Simulation summary

monoclinic Ga2AlPAs2 [No. 5] by LDA -> cell volume per atom 21.4 Å3/atom
monoclinic Pt6Li3Pd [No. 6] by PET-OMat-S (machine-learned potential) -> cell volume per atom 14.6 Å3/atom
ilmenite sodium antimonate [No. 148] by MACE-MPA-0 (machine-learned potential) -> cell volume per atom 13.4 Å3/atom [experimental value: volume 12.92 Å³/atom (diffraction)]
rhombohedral GaAlSb2 [No. 160] by PET-MAD-S 1.6 (machine-learned potential) -> cell volume per atom 29.2 Å3/atom
SnGeTe2 [Cm] by r²SCAN -> cell volume per atom 30.5 Å3/atom
hexagonal YMn6Sn6 (Y166) [No. 191] by MACE-MPA-0 (machine-learned potential) -> cell volume per atom 18.5 Å3/atom
ScInGe2O7 [C2] by PBE -> cell volume per atom 13.2 Å3/atom
ilmenite NaBiO3 [R-3] by r²SCAN+rVV10 -> cell volume per atom 14.1 Å3/atom [experimental value: volume 14.30 Å³/atom (diffraction)]
η-TiNi3 by EAM (force field) -> cell volume per atom 12.3 Å3/atom [experimental value: volume 11.67 Å³/atom (diffraction)]
monoclinic Cd2Hg2MgZn3Se8 [No. 8] by PBE -> cell volume per atom 27.1 Å3/atom
alpha-lithium gallium oxide by MACE-MPA-0 (machine-learned potential) -> cell volume per atom 9.1 Å3/atom [experimental value: LiGaO2 (Pna21): volume 10.75 Å³/atom (diffraction)]
cubic Mg3CdO4 [No. 221] by PET-MAD-S 1.6 (machine-learned potential) -> cell volume per atom 10.6 Å3/atom